Computed values

## Ge2LaPdSi (space group I4mm), +1% biaxial strain in the (100) plane
DFT (r2SCAN) results
c-axis lattice parameter: 9.849 angstrom
mass density: 7.052 g/cm3
mean nearest-neighbour distance: 2.609 angstrom
shortest Ge–X distance (X in the first shell): 2.508 angstrom
maximum distance from Ge to its first-shell neighbors: 2.635 angstrom
strain along the (100) plane normal: -1.230 %

## AlBIn2N4 (space group I-4), +2% uniaxial strain along [110]
DFT (r2SCAN) results
c-axis lattice parameter: 8.405 angstrom
mass density: 5.966 g/cm3
mean nearest-neighbour distance: 1.791 angstrom
shortest In–X distance (X in the first shell): 2.153 angstrom
maximum distance from In to its first-shell neighbors: 2.222 angstrom
mean ε_trans: -0.621 %

## Ir2Mg4Sc3Y (space group Amm2), -0.75% biaxial strain in the (010) plane
DFT (r2SCAN) results
remark: doubtful: two programs disagree under PBEsol
c-axis lattice parameter: 21.17 angstrom

## Mg2Hg2ZnS5 (space group R3m), -1.5% biaxial strain in the (11-20) plane
hybrid DFT (HSE06) results
c-axis lattice parameter: 48.84 angstrom
mass density: 4.864 g/cm3
mean nearest-neighbour distance: 2.437 angstrom
shortest Mg–X distance (X in the first shell): 2.429 angstrom
maximum distance from Mg to its first-shell neighbors: 2.451 angstrom
strain along the (11-20) plane normal: 1.475 %

## cesium hexafluoroosmate(V) (space group R-3), +3% uniaxial strain along [1-100]
hybrid DFT (HSE06) results
c-axis lattice parameter: 8.238 angstrom
mass density: 4.528 g/cm3
mean nearest-neighbour distance: 2.044 angstrom
measured: unstrained CsOsF6 (R-3): c = 8.12 Å (powder XRD)

## NH4At (space group Imm2), -2% biaxial strain in the (001) plane
DFT (r2SCAN) results
remark: doubtful: two programs disagree under PBEsol
c-axis lattice parameter: 5.268 angstrom

## infinite-layer CuO2Sr, +0.75% uniaxial strain along [100]
DFT (r2SCAN) results
c-axis lattice parameter: 3.446 angstrom
mass density: 5.762 g/cm3
mean nearest-neighbour distance: 2.115 angstrom
shortest Cu–X distance (X in the first shell): 1.946 angstrom
maximum distance from Cu to its first-shell neighbors: 1.967 angstrom
mean ε_trans: -0.214 %
measured: unstrained CuO2Sr (Cmcm): density 5.32 g/cm³ (single crystal, X-ray density); unstrained CuO2Sr (P4/mmm): a = 3.926, c = 3.432 Å (powder)

## HgIn4SSb4 (space group R3m), +2% uniaxial strain along [1-100]
DFT (PBEsol) results
c-axis lattice parameter: 54.72 angstrom
mass density: 5.901 g/cm3
mean nearest-neighbour distance: 2.728 angstrom
shortest In–X distance (X in the first shell): 2.488 angstrom
maximum distance from In to its first-shell neighbors: 2.825 angstrom
mean ε_trans: -0.592 %